Simulation summary

r2SCAN predicts that orthorhombic TaZrN3 [No. 62] has a computed energy gap of 0.0 eV.
HSE06 gives trigonal ZnCuScP2 [No. 156] a computed energy gap of 0.4 eV.
r2SCAN gives rhombohedral Sc7Si3 [No. 148] a computed energy gap of 0.0 eV.
HSE06 gives monoclinic Sn3InBaCs3 [No. 15] a computed energy gap of 0.5 eV.
r2SCAN gives Sr3AlWN5 [C2/m] a computed energy gap of 2.7 eV.
r2SCAN+rVV10 gives orthorhombic Gd3O4 [No. 62] a computed energy gap of 0.8 eV.
HSE06 gives monoclinic MgSiO3 [No. 12] a computed energy gap of 6.3 eV. In the lab, MgSiO3 (enstatite, Pbca) shows a band gap of 8.8 eV (300 K, normal-incidence specular reflectance).
r2SCAN+rVV10 predicts that orthorhombic Nb2TaMnS6 [No. 63] has a computed energy gap of 0.0 eV.
r2SCAN+U gives MnTiO4 [I41md] a computed energy gap of 1.4 eV.
HSE06 gives α-WLa2O6 a computed energy gap of 4.4 eV.
r2SCAN gives BaGa2GeSe6 [P4212] (no spin) a computed energy gap of 1.6 eV. When BaGa2GeSe6 (R3) is measured, the band gap is 2.81 eV.
r2SCAN+U predicts that Mg3V5O8 [P42/mmc] has a computed energy gap of 1.9 eV.
HSE06 gives hexagonal MoBeN2 [No. 186] a computed energy gap of 1.7 eV.
HSE06 predicts that tetragonal SnMgCu2S4 [No. 82] has a computed energy gap of 1.5 eV. Experimentally, SnMgCu2S4 (I-4) has a band gap of 1.55 eV (film, optical absorption).
DD-r2SCANH with spin-orbit coupling gives rock-salt BaO [Fm-3m] a computed energy gap of 4.3 eV. In experiments on it, the band gap is 4.0 eV (rocksalt).
r2SCAN gives rhombohedral ScSiTe3 [No. 148] a computed energy gap of 1.0 eV.
HSE06 predicts that BaRuO4 [P21/c] has a computed energy gap of 2.5 eV.
r2SCAN+U gives Cs2NiCoO4 [P-1] a computed energy gap of 1.4 eV.
HSE06 gives rhombohedral NaSbBrF3 [No. 155] a computed energy gap of 4.7 eV.
HSE06 gives MgCdS2 [Cmmm] a computed energy gap of 3.3 eV.
r2SCAN gives hexagonal AlMn4C3 [No. 194] a computed energy gap of 0.0 eV.
GW (G0W0 from r2SCAN) gives monoclinic AlPO4 [No. 4] a computed energy gap of 9.6 eV. In the lab, AlPO4 (phase not stated) shows an optical gap of 8.1 eV.
r2SCAN predicts that monoclinic NbAlO4 [No. 13] has a computed energy gap of 3.7 eV.
HSE06 gives Cs2Cd3S6 [C2/c] a computed energy gap of 2.8 eV.